hexagonal MnYO3 [P63cm, hexagonal]
functional: r²SCAN
mean atomic volume: 12.3 Å3/atom
experiment: volume = 12.52 Å³/atom (200 K, diffraction)

cubic Ni2VTi3 [Fd-3m, cubic]
functional: r²SCAN
remark: the magnetic order is undecided
net magnetic moment μ: 0.45 μB/atom

monoclinic ZrPd2CoO6 [C2/m, monoclinic]
functional: r2SCAN+U
calculated density: 6.66 g/cm³
E_hull (compound itself excluded from the hull): 71 meV/atom
N(EF): 0.11 per eV per atom

Ru2VO7 [P42/mmc]
functional: r2SCAN+rVV10
E_form: -1.48 eV per atom